1. C6H3I3 (P2_12_12_1), under 4.5 GPa: HSE06+D3 calculated direct band gap 3.622 eV
2. CTe2 (P4_2/mnm): r²SCAN0 calculated direct band gap 3.118 eV
3. ZrLi2Br6 (P-31m): rev-vdW-DF2 calculated direct band gap 2.676 eV
4. C2As4O4Se3 (C2/c): r²SCANh calculated direct band gap 1.431 eV
5. AlInS3 (P6_3/mmc): HSE06@PBE calculated direct band gap 2.211 eV
6. Al3B5P5As3 (P3m1): N12-SX calculated direct band gap 1.085 eV
7. PdS2O5 (C2/c), (010) in-plane biaxial strain of +1.2%: rev-vdW-DF2 calculated direct band gap 0.670 eV
8. Be2HgZnTeSe3 (Cm): HSE calculated direct band gap 1.480 eV
9. ordered Zn0.5Cd0.5Te (P-4m2), +3% uniaxial deformation along [110]: r²SCAN-L calculated direct band gap 1.141 eV
10. C8H7ClO2Ru (P-1), +3% biaxial strain in the (001) plane: r²SCAN calculated direct band gap 2.978 eV
11. wurtzite-stannite Cu2CdGeS4 (Pmn21), +1% biaxial strain in the (010) plane: HSE calculated direct band gap 1.732 eV, strain energy E_s 1.294 meV per atom, mean in-plane stress σ_∥ (positive = tensile) 1.246 GPa; vs experimental value: unstrained Cu2CdGeS4 (orthorhombic wurtzite-like, Pmn21): band gap 2.05 eV (quoted from earlier experiment)
12. NbTaLa2O8 (P2), +0.75% shear deformation between [100] and [010]: GW (G0W0@r²SCAN) calculated direct band gap 5.633 eV